Calculated properties

## TiMo3N2 (space group Imm2), +1% biaxial strain in the (001) plane
DFT-PBE results
DOS within ~0.2 eV of EF: 0.413 states/eV per atom
energy relative to the unstrained structure: 3.969 meV atom⁻¹
average in-plane normal stress (+ tensile, − compressive): 5.348 GPa

## trigonal Mo3RuPt2Si3 (space group P3m1)
LAK results
DOS within ~0.2 eV of EF: 0.277 states/eV per atom

## hexagonal ThCu2 (space group P6/mmm)
DFT (LDA) results
DOS within ~0.2 eV of EF: 0.697 states/eV per atom
average Fermi velocity: 4.188 10⁵ m/s

## tetragonal CaTl2Si2 (space group P4mm)
DFT-PBEsol results
remark: doubtful
DOS within ~0.2 eV of EF: 0.238 states/eV per atom

## tetragonal ordered CdSe0.2Te0.8 (space group I4/mmm)
DFT-PBEsol results
DOS within ~0.2 eV of EF: 0.432 states/eV per atom

## T′-phase Sm2CuO4
WC results
DOS within ~0.2 eV of EF: 1.560 states/eV per atom
spin polarization around the Fermi energy: 94.80 %
largest local spin magnetic moment μ_spin: 5.005 Bohr magnetons
observed: ordered moment 0.37 μB (layered cuprate, for Sm)

## trigonal Pt2Pd3Ge2Si3 (space group P3m1), P = 10 GPa
DFT-PBEsol results
DOS within ~0.2 eV of EF: 0.392 states/eV per atom

## hexagonal FeCo (space group P-6m2), lattice fixed to that of FePd
PW91 results
DOS within ~0.2 eV of EF: 1.956 states/eV per atom
average Fermi velocity: 1.781 10⁵ m/s
spin polarization around the Fermi energy: -83.74 %
largest local spin magnetic moment μ_spin: 2.870 Bohr magnetons
observed: unstrained Fe0.5Co0.5 (alloy): ordered moment 2.9 μB (for Fe, neutron diffraction)

## tetragonal ordered W0.875Mo0.125 (space group P-4m2), -3% axial strain in the [110] direction
TPSS results
DOS within ~0.2 eV of EF: 0.344 states/eV per atom

## tetragonal BaZrIn3Sn3 (space group P4mm)
DFT-PBEsol results
DOS within ~0.2 eV of EF: 0.609 states/eV per atom

## orthorhombic Ru3Al (space group Immm)
DFT-PBE results
DOS within ~0.2 eV of EF: 0.957 states/eV per atom
average Fermi velocity: 3.108 10⁵ m/s
polarization-averaged intraband plasma energy: 5.022 eV
mean ρ0 × λ over crystal directions: 7.754 10⁻¹⁶ Ω m²

## SnSi2CGe2 (space group P3m1)
r2SCAN+rVV10 results
DOS within ~0.2 eV of EF: 0.253 states/eV per atom